| Compound | Space group | Case | Method | Result | experiment |
|---|---|---|---|---|---|
| Mg$_2$CrN$_3$ | Cmc2$_1$, no. 36 | - | r²SCAN | energy of formation -0.9 eV per atom | - |
| Ba$_4$Y$_2$Cu$_6$NiO$_{15}$ | Amm2, no. 38 | - | r²SCAN | largest atomic moment 1.26 μB; magnetisation 0.00 T; size of the spin polarisation at Fermi level 0.00 %; lead of parallel spins over the best other order -96 meV per magnetic atom | - |
| MnCoAl2 | P4/mmm | - | r²SCAN | bulk modulus 118 GPa | - |
| NaCaAl(PO4)(OH)F2 | P21/m | - | an estimate of Ce³⁺'s light (r²SCAN+U ΔSCF and a learned potential's force constants, scaled to measurement) | estimated energy of Ce³⁺'s 5d-4f emission 3.78 eV | - |
| Ag$_3$Au$_4$ | Immm, no. 71 | - | r²SCAN | volume 17 Å³ per atom | - |
| CaAl$_2$O$_4$ | Fd$\bar{3}$m, no. 227 | - | r²SCAN+rVV10 | volume 11 Å³ per atom | CaAl2O4 (P21/c): volume 12.76 Å³/atom (diffraction) |
| HfTi$_3$N | Pmn2$_1$, no. 31 | neutral V$_{\mathrm{N}}$ defect | r²SCAN | change of the net moment by a vacancy 0.00 μB | - |
| AuBi$_2$ | I4/mmm, no. 139 | neutral V$_{\mathrm{Bi}}$ defect, bismuth-rich environment | r²SCAN+rVV10 | defect formation energy 0.0 eV | - |
| Y$_3$Si$_4$ | Cmcm, no. 63 | - | r²SCAN | energy of formation -0.8 eV per atom | - |
| Y$_4$PtS$_2$ (0 1 1) surface | Cmcm, no. 63 | - | r²SCAN | surface energy 0.9 J/m² | - |
| Ge$_4$(CO$_3$)Br$_6$·H$_2$O | P2$_1$/m, no. 11 | - | r²SCAN+rVV10 | volume 20 Å³ per atom | - |
| ScMnPt$_2$ | Pmmm, no. 47 | - | r²SCAN | bulk modulus 158 GPa | - |